compound, space group, functional, remark, result, observed
K₃Li₂PtF₉, P3̄m1, HSE06, -, calculated direct band gap 4.87 eV; calculated E_gap with SO coupling 4.67 eV; calculated SOC-corrected minimum direct gap 4.68 eV, -
YPaS₄, C2/m, r2SCAN+rVV10, -, calculated direct band gap 1.61 eV; calculated E_gap with SO coupling 1.44 eV, -
tribarium diantimonide, R3̄c, HSE06, -, calculated direct band gap 1.64 eV; calculated E_gap with SO coupling 1.44 eV; calculated SOC-corrected minimum direct gap 1.50 eV, -
CsHgScCl₆, P312, HSE06, -, calculated direct band gap 4.07 eV; calculated E_gap with SO coupling 4.04 eV; calculated SOC-corrected minimum direct gap 4.04 eV, -
KCmS₂, R3̄m, HSE06, -, calculated direct band gap 3.09 eV; calculated E_gap with SO coupling 2.94 eV, -
Cs₃TaTe₂S₂, Fmm2, HSE06, -, calculated direct band gap 2.72 eV; calculated E_gap with SO coupling 2.57 eV; calculated SOC-corrected minimum direct gap 2.63 eV, -
C6H24Cl6N3Sb, P-1, HSE06, -, calculated direct band gap 4.60 eV; calculated E_gap with SO coupling 4.50 eV; calculated SOC-corrected minimum direct gap 4.50 eV, -
K₂PbGeO₄, Pmn2₁, HSE06, -, calculated direct band gap 4.41 eV; calculated E_gap with SO coupling 4.17 eV; calculated SOC-corrected minimum direct gap 4.20 eV, -
monoclinic Na₄P₄O₁₂·4H₂O, -, HSE06, -, calculated direct band gap 7.19 eV; calculated E_gap with SO coupling 7.19 eV, -
YTeBr, Pmmn, HSE06, -, calculated direct band gap 2.13 eV; calculated E_gap with SO coupling 1.85 eV; calculated SOC-corrected minimum direct gap 1.98 eV, -
C₁₁H₁₃BrN₂O₂S₂, P1̄, r2SCAN+rVV10, -, calculated direct band gap 2.29 eV, -
Dy(SO₄)F, Pnma, HSE06, 4f levels left out, calculated direct band gap 8.23 eV, -
LiCa2SiN3, P21/c, HSE06, -, calculated direct band gap 4.08 eV; calculated E_gap with SO coupling 4.01 eV, -
NiAlIO₆, P4₂nm, HSE06, -, calculated direct band gap 3.07 eV; calculated E_gap with SO coupling 3.05 eV, -
AmTa₂O₇, C2/m, HSE06, -, calculated direct band gap 1.99 eV, -
BaZnVF₇, P2₁/c, HSE06, -, calculated direct band gap 3.62 eV, -
RbCuGa₂Br₈, P3̄, HSE06, -, calculated direct band gap 3.16 eV; calculated E_gap with SO coupling 3.10 eV, -
ordered Cs₁.₅K₀.₅CoCl₄, P3̄m1, r2SCAN+U+rVV10, -, calculated direct band gap 3.61 eV, -
tungstic oxide, P6₃cm, HSE06, -, calculated direct band gap 3.31 eV; calculated E_gap with SO coupling 3.17 eV; calculated SOC-corrected minimum direct gap 3.19 eV, "WO3 (P21/c): smallest direct gap 3.5 eV (direct optical gap, photoelectrochemical); WO3 (phase not stated): band gap 2.7 eV (indirect, approximate)"
Cs₂Hg₂UCl₆, C2/m, HSE06, -, calculated direct band gap 3.01 eV, -
C₃H₈INO₂, P2₁/c, HSE06, -, calculated direct band gap 5.01 eV; calculated E_gap with SO coupling 4.78 eV; calculated SOC-corrected minimum direct gap 4.78 eV, -
C20H22F4O6S2, C2, r2SCAN+rVV10, -, calculated direct band gap 4.48 eV, -
RbSn₂VBr₈, P1̄, HSE06, -, calculated direct band gap 1.93 eV; calculated E_gap with SO coupling 1.78 eV, -
AgSc(SeO₃)₂, Pnma, HSE06, -, calculated direct band gap 5.32 eV; calculated E_gap with SO coupling 5.13 eV, -
Cu2S, R-3m, r2SCAN, -, calculated direct band gap 1.05 eV, "Cu2S (monoclinic low chalcocite, P21/c): smallest direct gap 1.47 eV (nanostructure, film, UV-visible reflectance)"
Rb₃PaS₈, I4̄2m, HSE06, -, calculated direct band gap 2.76 eV; calculated E_gap with SO coupling 2.54 eV; calculated SOC-corrected minimum direct gap 2.57 eV, -
Ba₂CaIn₂As₄, C2/m, HSE06, -, calculated direct band gap 0.90 eV; calculated E_gap with SO coupling 0.77 eV, -
C₁₀H₈CdN₆S₂, Cmce, HSE06, -, calculated direct band gap 3.21 eV; calculated E_gap with SO coupling 3.15 eV, -
C10H12N2O5, P21, HSE06, -, calculated direct band gap 5.18 eV; calculated E_gap with SO coupling 5.12 eV, -
Rb₂Pu₃TiO₁₂, R3̄m, HSE06, -, calculated direct band gap 2.27 eV, -
zero-dimensional perovskite Cs₄SnBr₆, -, r2SCAN+rVV10, -, calculated direct band gap 3.58 eV; calculated E_gap with SO coupling 3.47 eV, -
CaSc₂VO₆, P1, HSE06, -, calculated direct band gap 3.11 eV, -